PBEsol gives trigonal Mn2CaPAs in P3m1 (at 8 GPa) a DOS within ~0.2 eV of EF of 0.764 states/eV per atom, a spin polarization near the Fermi level of 19.93 % and a maximum site-projected spin moment of 2.507 μ_B.
PBE+D3 predicts that InGa3Se4 in P3m1 has a V/N of 26 Å³ per atom.
LAK gives tetragonal NbTi2HfN4 in P4mm (+1.5% biaxial strain in the (100) plane) a DOS within ~0.2 eV of EF of 0.394 states/eV per atom.
PBE+D3(BJ) predicts that rhombohedral AsScSe2Te in R3m has a V/N of 24 Å³ per atom.
PBEsol predicts that beta-Ge3N4 in P63/m (-1.2% biaxial strain in the (0001) plane) (remark: doubtful) has a strain energy per atom of 5.123 meV per atom.
PBE+D3(BJ) predicts that hexagonal W2SSe3 in P-6m2 (-2% uniaxial strain along [11-20]) has a V/N of 19 Å³ per atom.
SevenNet-l3i5 (machine-learned potential) gives rhombohedral AuAsSSe in R3m (at 3 GPa) a V/N of 23 Å³ per atom.
PBE predicts that cubic Ag2S in Pn-3m has a bulk elastic modulus of 43 GPa.
PBE predicts that tetragonal Li5ClBr4 in I4/mmm has a conduction-band effective mass of 0.37 m₀.
PBEsol predicts that 4H-Ge (started as P63/mmc) has a V/N of 23 Å³ per atom. Measurements on Ge (Fd-3m) find a volume of 22.63 Å³/atom (diffraction).
rev-vdW-DF2 gives β-ZrNI (-1% biaxial strain in the (0001) plane) a harmonic mean of the directional hole effective masses of 0.596 m₀, a strain energy per atom of 2.853 meV per atom and an avg. in-plane stress (+ = tension) of -2.192 GPa.
PBEsol gives Sr2H2ClBr in P4mm (at 12 GPa) a volumetric change of -17.78 %.
optB88-vdW gives hcp Au in P63/mmc (-0.5% biaxial strain in the (11-20) plane) a strain energy per atom of -0.086 meV per atom and an avg. in-plane stress (+ = tension) of -0.260 GPa.
SevenNet-0 (machine-learned potential) predicts that tetragonal Sn2LaNaO6 in P4/mmm has a GH of 67.22 GPa, a Young's modulus E in the Hill approximation of 173.2 GPa, an elastic stiffness constant C11 of 247.2 GPa, an elastic stiffness constant C12 of 66.76 GPa, an elastic stiffness constant C13 of 87.89 GPa and an elastic stiffness constant C33 of 250.4 GPa.
SevenNet-l3i5 (machine-learned potential) gives trigonal AlGaCu2O4 in P-3m1 (+2% biaxial strain in the (0001) plane) a V/N of 11 Å³ per atom.
rVV10 predicts that trigonal PtWSe4 in P3m1 has a V/N of 23 Å³ per atom.
PBE predicts that monoclinic Ta2NbTi2C5 in C2/m (+2.25% biaxial strain in the (100) plane, other dimensions held) has a calculated energy gap of 0.0 eV.
HSE06@PBE predicts that orthorhombic TaBiBa2O6 in Pmm2 (+4.5% biaxial strain in the (001) plane, other dimensions held) has a calculated minimum direct energy gap of 3.183 eV. Experimentally, TaBiBa2O6 (R-3) has a band gap of 3.2 eV (film, 40 nm, optical absorption).
HSE06@PBE gives an ultrathin sheet of ZrBr2 (on the lattice of ZrI2) a calculated energy gap of 0.8 eV.
PBE+U gives monoclinic Mn5B3O9F in Cm a V/N of 11 Å³ per atom.
PBE+U gives monoclinic Co2V4O9F3 in C2 a maximum site-projected spin moment of 2.680 μ_B.
PBE+D3 gives Cd5Zn3S7Se in R3m a V/N of 24 Å³ per atom.
GFN1-xTB (tight binding) gives Co3GeSi4 in R3 a V/N of 13 Å³ per atom.
r²SCAN gives monoclinic Co3IrGeSi3 in Pm (on the lattice of IrPt3GeSi3) a DOS within ~0.2 eV of EF of 0.699 states/eV per atom.
PET-OMat-S (machine-learned potential) predicts that trigonal AsAlN2 in P3m1 has a V/N of 15 Å³ per atom.
SevenNet-l3i5 (machine-learned potential) gives tetragonal SbO2 in I41/amd a total energy with respect to the C2/c structure of 179.0 meV per atom.
PBE gives ThCr2Si2-type Co2BaAs2 in I4/mmm a magnetic moment of 0.2 μ_B/atom.
PBEsol gives monoclinic CdLi2SiO4 in C2/m (-1.2% biaxial strain in the (001) plane) a harmonic mean of the directional hole effective masses of 1.237 m₀, a strain energy per atom of 2.369 meV per atom and an avg. in-plane stress (+ = tension) of -2.937 GPa.
WC predicts that TiNbGe2 in Pmm2 has a V/N of 16 Å³ per atom.
r2SCAN+D3(BJ) predicts that trigonal MoWS2Se2 in P-3m1 (+1% uniaxial strain along [1-100], other dimensions held) has a mean nearest-neighbour distance of 2.449 angstrom, a minimum distance from Mo to its nearest neighbors of 2.410 angstrom and a distance from molybdenum to the furthest atom in its first coordination sphere of 2.527 angstrom.
PW91 gives trigonal Ca2NH in P-3m1 (+3% shear strain between [11-20] and [1-100]) a strain energy per atom of 2.134 meV per atom and a shear stress σs of 1.379 GPa.
Stillinger-Weber (force field) gives CdHgS2 in P3m1 (+1.6% biaxial strain in the (10-10) plane) a V/N of 25 Å³ per atom.